When tetragonal Ti2Nb3Ru5 in P4/mmm, No. 123 (at 10 GPa) is calculated with AM05, the density of states within about 0.2 eV of the Fermi level is 0.898 states/eV per atom.
We ran HSE06 on L10 TiRh (uniaxially strained by +3% along [001], zero transverse strain) (remark: doubtful: the average over energy may be far from the value at the Fermi level itself, and can even change the other way) and found that its density of states within about 0.2 eV of the Fermi level is 0.731 states/eV per atom.
When Al5P3As2 in C2 is calculated with LDA, the volume is 21.0 Å³/atom.
When monoclinic CI3F3Sn in C2/m, No. 12 is calculated with LDA (remark: doubtful: it includes the strain energy of another functional's geometry), the energy of formation is -1.15 eV/atom.
We ran r²SCAN on TiPt2Al in P4/mmm and found that its volume is 14.8 Å³/atom.
We ran BEEF-vdW on tetragonal Fe5Ga4Si in P4/mmm, No. 123 (at the lattice parameters of Fe5Al4Si) and found that its theoretical band gap is 0.00 eV.
We ran HSE06 on FeAl5 in P-62m and found that its net moment is 0.29 μB/atom.
When orthorhombic MgSc5Cu3Ni3 in Imm2, No. 44 is calculated with PBEsol, the energy of formation is -0.34 eV/atom.
We ran r²SCAN on La3Mg4Lu in P4/mmm (+2.25% biaxial strain in the (001) plane, other dimensions held) and found that its mean distance to the nearest neighbour is 3.409 Å, its shortest distance from La to its first shell of neighbours is 3.473 Å and its longest distance from La to its first shell of neighbours is 4.096 Å.
When orthorhombic CoNiPt2 in Pmmm, No. 47 (ordering with Pmmm symmetry, 50% of pairs unlike) is calculated with PET-OMat-S (machine-learned potential), the energy relative to the Pmmm order with 17% unlike pairs is -3.884 meV/atom.
When trigonal ordered SnReSe2.5Te1.5 in P3m1, No. 156 (at 6 GPa) is calculated with rev-vdW-DF2 (remark: doubtful: the average over energy may be far from the value at the Fermi level itself, and can even change the other way), the density of states within about 0.4 eV of the Fermi level is 0.627 states/eV per atom.
We ran SevenNet-0 (machine-learned potential) on rhombohedral RuNi3Ti3Al in R3m, No. 160 and found that its shear modulus (Hill average) is 29.99 GPa, its Young's modulus (Hill average) is 84.35 GPa, its elastic constant C11 is 228.2 GPa, its elastic constant C12 is 152.9 GPa, its elastic constant C13 is 96.46 GPa and its elastic constant C33 is 212.1 GPa.
When In6N3P2As in Pmm2 is calculated with r²SCAN, the lattice constant a is 3.483 Å, the lattice constant b is 5.235 Å, the lattice constant c is 11.23 Å, the density is 7.035 g/cm³ and the mean distance to the nearest neighbour is 2.418 Å.
We ran PBEsol on trigonal actinium(III) oxide in P-3m1, No. 164 (-3% biaxial strain parallel to (0001), zero out-of-plane strain) and found that its theoretical band gap is 3.53 eV.
When fluorite-type cobalt disilicide is calculated with PBEsol, the elastic constant C44 is 93.59 GPa, the Poisson's ratio (Hill average) is 0.333, the longitudinal speed of sound in a polycrystal is 7.576 km/s, the transverse speed of sound in a polycrystal is 3.792 km/s and the elastic Debye temperature is 545.8 K. When it is measured, the C44 is 84 GPa (single crystal, 298 K, ultrasonic) and the Debye temperature is 520 K (calorimetric, low-temperature specific heat).
When hexagonal magnesium thioindate in P63mc, No. 186 is calculated with HSE06@PBE, the theoretical smallest direct gap is 1.506 eV.
When orthorhombic Fe2PtAu3Ir2 in Pmmm, No. 47 ((010)-plane biaxial strain: +0.8%) is calculated with MACE-MPA-0 (machine-learned potential), the volume is 15.5 Å³/atom.
When α-caesium perrhenate in I41/amd, No. 141 is calculated with PBEsol, the volume is 21.3 Å³/atom.
We ran TM on orthorhombic MnZr3O in Cmcm, No. 63 (remark: doubtful: it includes the strain energy of another functional's geometry) and found that its energy of formation is -1.20 eV/atom.
When cubic CaV2O4 in Fd-3m, No. 227 is calculated with SCAN, the net moment is 0.57 μB/atom.
We ran HSE06 on orthorhombic Al3As2Sb in Immm, No. 71 and found that its density of states within about 0.2 eV of the Fermi level is 0.249 states/eV per atom.
When orthorhombic Ta3Nb2Pt in Cmmm, No. 65 is calculated with LAK (remark: doubtful: it includes the strain energy of another functional's geometry), the energy of formation is -0.25 eV/atom.
When monoclinic CaSnI4 in C2/m, No. 12 is calculated with HSE06, the theoretical band gap is 2.80 eV.
We ran PET-OMat-S (machine-learned potential) on MgZnPbTiO6 in R3 and found that its bulk modulus is 138 GPa.
When orthorhombic Mn3Co2PtNi2 in Fmm2, No. 42 ((001)-plane biaxial strain: -2.4%) is calculated with HSEsol (remark: doubtful: the run may have ended in a false, metastable or unconverged electronic or spin state), the net moment is 0.00 μB/atom.
When trigonal CsMnFeCl6 in P312, No. 149 is calculated with PBEsol (remark: not the ground state), the energy of formation is -1.18 eV/atom.
When monoclinic ordered La2Si0.5Ge0.5Br2 in P2/m, No. 10 (+2.4% [100]/[010] shear strain) is calculated with HSE06+D3, the mean distance to the nearest neighbour is 3.055 Å, the shortest distance from La to its first shell of neighbours is 3.032 Å and the longest distance from La to its first shell of neighbours is 3.098 Å.
We ran PBEsol on RuAgCo in P3m1 (on the lattice of RuIrCo) and found that its density of states within about 0.2 eV of the Fermi level is 0.904 states/eV per atom, its spin polarisation near the Fermi level is -26.41 % and its largest spin moment on one atom is 1.662 μB.
When magnetite (Fe3O4) in Fd-3m (+2% uniaxial strain along [110], other dimensions held) is calculated with HSE06, the theoretical band gap is 0.00 eV.
When Ba2ZnF6 in I4/mmm (-1% biaxial strain in the (110) plane) is calculated with PET-OMAD-S+D3(BJ) (machine-learned potential), the energy relative to the unstrained cell is 0.834 meV/atom and the mean in-plane stress, positive in tension is -0.916 GPa.
We ran PBEsol on Mg5SSeTe3 in R3m (+2.4% uniaxial strain along [1-100], other dimensions held) and found that its hole mass (harmonic mean over directions) is 0.489 m_e, its energy relative to the unstrained cell is 3.167 meV/atom and its uniaxial stress, positive in tension is 1.444 GPa.
When orthorhombic silver(I) telluride in Cmcm, No. 63 is calculated with B1WC, the volume is 25.3 Å³/atom. Measurements on Ag2Te (P21/c) find a volume of 22.56 Å³/atom (297 K, diffraction).